Computed values

tetragonal barium titanate, (110) plane strained biaxially by +1.2%; GW (G₀W₀@PBEsol); calculated band gap 3.43 eV; vs experimental value: unstrained BaTiO3 (tetragonal, P4mm): band gap 3.3 eV
ordered Ba0.5Ca0.5ZrO3 (Amm2); SevenNet-0 (machine-learned potential); energy relative to the P4/mmm (form 1) structure -23.96 meV/atom
InGaAl4P6 (P3m1); PBE0@PBE; calculated band gap 2.48 eV
TiSi4C5 (R3m), -1.2% biaxial strain in the (11-20) plane; PBE; volume 10.8 Å³/atom
InPbS (R-3m), P = 3 GPa; rev-vdW-DF2; density of states within about 0.2 eV of the Fermi level 0.527 states/eV per atom
ordered TiGa0.5Al0.5 (Cmmm); LDA; volume 15.0 Å³/atom
ordered Ga0.75Al0.25Sb (Pc); LDA; energy relative to the Pmm2 order 0.010 meV/atom
KNbS3 (R3m); r2SCAN; density 3.175 g/cm³; mean distance to the nearest neighbour 2.498 Å; lattice constant a 6.897 Å; lattice constant c 8.690 Å; mean distance from the S site to its 2 nearest neighbours 2.494 Å
CaZrO2I2 (P4mm); PBE; mean electron mass 0.78 m_e
CoNiI4 (C2/m), (100) plane strained biaxially by +3%; rev-vdW-DF2; volume 28.9 Å³/atom
Mn3SiO5 (C2/m); PBE+U; lattice constant a 9.463 Å; lattice constant b 9.427 Å; lattice constant c 4.825 Å; β of the conventional cell 90.00 °
CaMnSi (P4/nmm); PBE; net moment 0.65 μB/atom
CdPbSTe (R3m); PET-OMat-S (machine-learned potential); bulk modulus 34 GPa
LiCaAlP2 (Pmmm); PET-MAD-S 1.6 (machine-learned potential); energy of formation -0.35 eV/atom
GaAl3N4 (C2/m), -2% biaxial strain in the (001) plane; PBEsol; volume 9.8 Å³/atom
Li4AgF5 (C2/m); PET-MAD-S 1.6+D3(BJ) (machine-learned potential); volume 9.5 Å³/atom
BaMnO3 (R3m), +3% biaxial strain in the (0001) plane; PBEsol; volume 13.1 Å³/atom; vs experimental value: unstrained BaMnO3 (P63/mmc): volume 13.54 Å³/atom (diffraction)
BaSrHfTiO6 (P4/nmm); PBEsol; volume 13.2 Å³/atom
SnWO5 (Pmn21), P = 3 GPa; r2SCAN; calculated smallest direct gap 1.468 eV
layered lithium nickel oxide (R-3m); revPBE; net moment 0.25 μB/atom
FePtNi2 (Pmm2); RPBE; volume 12.9 Å³/atom
Na2HfMoO6 (R3), +1% [1-100] uniaxial strain; PBEsol; mean transverse strain -0.260 %
PbZnSnSe4 (I-4), -2% [001] uniaxial strain; r2SCAN; calculated band gap 0.81 eV
ZrPtS2Se2, 2D form, uniaxial strain εxx = +4.5%, x ∥ shortest lattice vector; r2SCAN; hole mass (harmonic mean over directions) 0.600 m_e; energy relative to the unstrained cell 18.45 meV/atom; uniaxial stress, positive in tension 3.492 N/m